## Al1 N1 Zr3 in Cmcm
DFT-r2SCAN results
a: 3.367 angstrom
length of lattice vector b: 11.56 angstrom
unit-cell parameter c: 8.993 angstrom
observed: a = 3.369, b = 11.498, c = 8.982 Å (single crystal, single-crystal X-ray diffraction, on the paper's own axes)

## N3 Nb1 Sr2 in C2/c, phosphorus dopant on a nitrogen site (PN) (site 3 of 4), 1-in-12 replacement
DFT-HSE06 results
a: 6.075 angstrom
length of lattice vector b: 11.49 angstrom
unit-cell parameter c: 12.80 angstrom
average distance from the dopant site to its nearest neighbor: 2.375 angstrom
per-atom volume change ΔV/V<sub>0</sub>: 5.377 %

## Al1 Ir2 Sb1 Ta2 in Fdd2
DFT-r2SCAN results
a: 8.633 angstrom
length of lattice vector b: 8.633 angstrom
unit-cell parameter c: 12.21 angstrom

## B5 H3 O11 Sr2 in C2
DFT-HSE06 results
a: 10.25 angstrom
length of lattice vector b: 8.005 angstrom
unit-cell parameter c: 6.393 angstrom

## A15 Ti<sub>3</sub>Ir in Pm-3n, zinc dopant on a titanium site (ZnTi), Zn doping level: 4.17%
DFT-r2SCAN results
a: 4.987 angstrom
mean dopant–neighbour distance over the 14 closest atoms: 2.885 angstrom
per-atom volume change ΔV/V<sub>0</sub>: -0.544 %

## Bi2Si3O9 in P63/m, Ir substituting for Bi, 1 in 4
DFT-r2SCAN results
a: 6.658 angstrom
unit-cell parameter c: 9.569 angstrom
mean dopant–neighbour distance over the 3 closest atoms: 1.981 angstrom
per-atom volume change ΔV/V<sub>0</sub>: -4.756 %

## Ni2 Rh1 Sc3 in P4/mmm
DFT-r2SCAN results
a: 3.163 angstrom
unit-cell parameter c: 9.552 angstrom
density: 6.171 g/cm^3
average nearest-neighbor distance ⟨d<sub>NN</sub>⟩: 2.739 angstrom
minimum atomic pair distance r<sub>min</sub>: 2.732 angstrom

## C5 Nb1 Si4 in I-4m2, germanium dopant on a carbon site (GeC) (site 2 of 3), 1-in-25 replacement
DFT-r2SCAN results
a: 3.161 angstrom
unit-cell parameter c: 22.96 angstrom
mean dopant–neighbour distance over the 4 closest atoms: 2.202 angstrom
per-atom volume change ΔV/V<sub>0</sub>: 3.111 %

## KYSiS4 in P21
DFT-r2SCAN results
a: 6.410 angstrom
length of lattice vector b: 6.620 angstrom
unit-cell parameter c: 8.591 angstrom

## Cd2ZnTe3 in Cc
DFT-HSE06 results
a: 7.858 angstrom
length of lattice vector b: 13.64 angstrom
unit-cell parameter c: 7.846 angstrom
density: 5.631 g/cm^3
average nearest-neighbor distance ⟨d<sub>NN</sub>⟩: 2.724 angstrom
angle β between the conventional lattice vectors a and c: 109.3 deg

## C1 Ge5 Si6 in C222
DFT-r2SCAN results
a: 5.345 angstrom
length of lattice vector b: 15.97 angstrom
unit-cell parameter c: 5.348 angstrom

## Ce1 In1 Pd2 in P6<sub>3</sub>/mmc
DFT-PBEsol results
a: 4.599 angstrom
unit-cell parameter c: 8.880 angstrom
observed: a = 4.627, c = 9.198 Å (powder X-ray diffraction)

## Cl4 Li2 Mg1 in Cmmm, zinc dopant on a magnesium site (ZnMg), 1-in-4 replacement
DFT-r2SCAN results
a: 7.239 angstrom
length of lattice vector b: 10.28 angstrom
unit-cell parameter c: 3.606 angstrom
mean dopant–neighbour distance over the 6 closest atoms: 2.465 angstrom
per-atom volume change ΔV/V<sub>0</sub>: -0.420 %

## GeSi5 in P2/c
DFT-PBEsol results
a: 5.478 angstrom
length of lattice vector b: 5.478 angstrom
unit-cell parameter c: 8.660 angstrom
density: 2.870 g/cm^3
average nearest-neighbor distance ⟨d<sub>NN</sub>⟩: 2.363 angstrom
angle β between the conventional lattice vectors a and c: 108.4 deg

## γ-silicon nitride in Fd-3m
DFT-HSE06 results
a: 7.711 angstrom
density: 4.064 g/cm^3
average nearest-neighbor distance ⟨d<sub>NN</sub>⟩: 1.799 angstrom
average bond length from Si to its 4 closest atoms: 1.838 angstrom
observed: a = 7.8 Å (γ, powder, X-ray diffraction), density = 4 g/cm³ (cubic spinel, X-ray density, X-ray diffraction)

## ordered Sn<sub>0.6</sub>Si<sub>0.4</sub> in Cm
DFT-r2SCAN results
a: 7.443 angstrom
length of lattice vector b: 21.71 angstrom
unit-cell parameter c: 4.307 angstrom